Computed values

Formula & Symmetry & System & Functional & Remark & Result & experiment \\
\hline
Sb(N$_{3}$)$_{3}$ & R-3, No. 148 & - & r²SCAN+D4 & - & volume per atom 14 Å³ per atom & - \\
MnVF$_{6}$ & R-3, No. 148 & transition: Curie & r²SCAN fit to orders & - & Curie temperature T$_{C}$ in the mean-field approximation (energy-mapping method) 189 K; Weiss temperature θ from a fit to spin-configuration energies 76 K; spin-wave bandwidth from exchange constants fitted to magnetic orderings 123 meV; magnon stiffness by total-energy mapping analysis 67 meV Å² & - \\
La3Au3Sb4 & I-43d & temperature: 300, doping: 20 & r2SCAN & - & electron conductivity effective mass m*$_{c}$ (n = 10²⁰ cm⁻³, T = 300 K) 0.38 m_0; complexity factor N$_{v}$*K* at an electron doping level of 10²⁰ cm⁻³ and T = 300 K 4.2; maximum n-type power factor along the best axis at 300 K (τ = 10 fs) 12.4 μW/(cm K²); transport effective mass of holes for p = 10²⁰ cm⁻³ at 300 K 1.20 m_0; complexity factor N$_{v}$*K* at a hole doping level of 10²⁰ cm⁻³ and T = 300 K 2.6; best-axis power factor S²σ at optimal hole doping at 300 K for a relaxation time of 10 fs 11.3 μW/(cm K²) & - \\
TlBiSe2 & R3m & - & r2SCAN & - & volume per atom 30 Å³ per atom & - \\
YCo$_{4}$Cu & Cmmm, No. 65 & - & r2SCAN & - & volume per atom 14 Å³ per atom & - \\
sodalite-type SiO$_{2}$ & - & - & PBE & - & volume per atom 20 Å³ per atom & SiO2 (P3221): volume = 12.55 Å³/atom (diffraction) \\
K2BaTe2 & P-3m1 & - & a learned potential, quasi-harmonic to first order, on a structure that the potential relaxed and DFT didn't & - & average linear thermal expansion coefficient at 300 K (machine-learning potential) 19.6 ppm/°C; Grüneisen parameter γ at 300 K (MLIP) 1.31; thermal pressure coefficient αK_T at 300 K (MLIP) 1.26 MPa/K; α$_{a}$(300 K) from a machine-learned interatomic potential 16.0 ppm/°C; MLIP-predicted axial thermal expansion coefficient α$_{b}$ at 300 K 16.0 ppm/°C; thermal expansion coefficient along the c axis at 300 K from a machine-learned potential 26.6 ppm/°C & - \\
SbB$_{3}$O$_{6}$ & Cc, No. 9 & - & PBE & - & formation energy from the elements -2.1 eV/atom & - \\
LiCrGeO$_{4}$ & P4$_{1}$22, No. 91 & - & r²SCAN+U & - & ferromagnetic stabilization energy at fixed geometry -22.8 meV per magnetic atom; change in E$_{AFM}$ − E$_{FM}$ per 1% volume expansion 2.65 meV per magnetic atom; FM/AFM ratio of local magnetic moment magnitudes 1.01; (V_↑↑ − V_↑↓)/V_↑↓ 0.40 %; relative reduction in E$_{FM}$ − E$_{AFM}$ at ΔV/V = +1% 11.6 %; E_↑↑ − E_↑↓ with the same cell and atomic positions for both spin configurations 23 meV per magnetic atom & - \\
PaB$_{4}$ & P4/mbm, No. 127 & - & PBE & - & density ρ 9.02 g/cm³; E$_{hull}$ (compound itself excluded from the hull) -153 meV/atom; cohesive energy per atom 7.02 eV/atom; density of states at the Fermi level 0.52 per eV per atom & - \\
CsKP$_{3}$ & Fmmm, No. 69 & - & HSE06 & - & E$_{g}$^HSE06 1.48 eV & - \\
Mg$_{3}$NiO$_{4}$ & Pm-3m, No. 221 & - & r²SCAN+rVV10 & - & site magnetic moment (max.) 1.55 Bohr magnetons; saturation magnetic polarisation J$_{s}$ 0.00 T; FM stabilisation energy against the most favourable competing order -215 meV per magnetic atom & - \\
Sr2BiScO6 & Fm-3m & - & r²SCANh & - & theoretical band gap E$_{g}$ 3.8 eV & - \\
CsNbCl$_{3}$ & Fd-3m, No. 227 & - & r²SCAN+rVV10 & - & formation energy from the elements -1.6 eV/atom & - \\
Sr$_{2}$MnSbO$_{6}$ & I4/mmm, No. 139 & - & r2SCAN & - & density ρ 5.99 g/cm³; E$_{hull}$ (compound itself excluded from the hull) 17 meV/atom; cohesive energy per atom 5.11 eV/atom; density of states at the Fermi level 0.09 per eV per atom & - \\
Cu$_{2}$SnBr$_{6}$ & R-3, No. 148 & - & r²SCAN+rVV10 & - & magnetic moment per atom 0.0 μB/atom & - \\
CeRhSi & Pnma, No. 62 & U: 5, valence: 3 & r²SCAN+U, with Ce³⁺ and U = 5 eV & - & position of the highest occupied 4f level (r2SCAN+U) -2.6 eV; lowest empty 4f level in r2SCAN+U 2.8 eV & - \\
Mn$_{6}$P$_{2}$Se$_{3}$ & R-3m, No. 166 & - & r²SCAN+rVV10 & - & density ρ 5.29 g/cm³; E$_{hull}$ (compound itself excluded from the hull) 37 meV/atom; cohesive energy per atom 4.01 eV/atom & - \\
LaAgAu & Pnma & no spin & r2SCAN & - & formation energy from the elements -0.6 eV/atom & - \\
BaIr$_{2}$GeSi & P4/nmm, No. 129 & - & r2SCAN & - & volume per atom 21 Å³ per atom & - \\
KNiInF$_{6}$ & P-31c, No. 163 & - & r²SCAN+U & the magnetic order is undecided & magnetic moment per atom 0.2 μB/atom & - \\
Cs2NbOF5 & I4mm & - & HSE06 & - & theoretical band gap E$_{g}$ 6.3 eV & - \\
Rb2IrO4 & I4/mmm & - & r2SCAN & - & bulk modulus K 67 GPa & - \\
TlBiTe$_{2}$ & P-3m1, No. 164 & - & r²SCAN+rVV10 & - & density ρ 7.95 g/cm³; E$_{hull}$ (compound itself excluded from the hull) 7 meV/atom; cohesive energy per atom 2.82 eV/atom & TlBiTe2 (rhombohedral, R-3m): density = 8.06 g/cm³ (experimental density) \\
CaVSiO$_{5}$ & Cc, No. 9 & - & r2SCAN & - & density ρ 3.66 g/cm³; E$_{hull}$ (compound itself excluded from the hull) -5 meV/atom; cohesive energy per atom 6.26 eV/atom & - \\
RuOsIr2 & R-3 & - & r2SCAN & - & magnetic moment per atom 0.0 μB/atom & - \\
NaCaAgC$_{4}$ & R3m, No. 160 & - & r2SCAN & - & formation energy from the elements 0.3 eV/atom & - \\
Hg$_{2}$As$_{2}$PI & C2/c, No. 15 & - & r²SCAN+rVV10 & - & formation energy from the elements -0.1 eV/atom & - \\
NbSe$_{2}$Cl$_{2}$ & P-1, No. 2 & - & r²SCAN+rVV10 & - & density ρ 4.49 g/cm³; E$_{hull}$ (compound itself excluded from the hull) -9 meV/atom; cohesive energy per atom 4.13 eV/atom & - \\
LiTlS$_{2}$ & I-42d, No. 122 & - & an optimally tuned hybrid with spin-orbit coupling & - & theoretical band gap E$_{g}$ 2.6 eV & - \\
Th(PO$_{4}$)I & P2$_{1}$/c, No. 14 & - & r²SCAN+rVV10 & - & density ρ 5.53 g/cm³ & - \\
CoZrF$_{6}$ & P-1, No. 2 & - & r²SCAN+U & - & density ρ 3.67 g/cm³; E$_{hull}$ (compound itself excluded from the hull) 21 meV/atom & - \\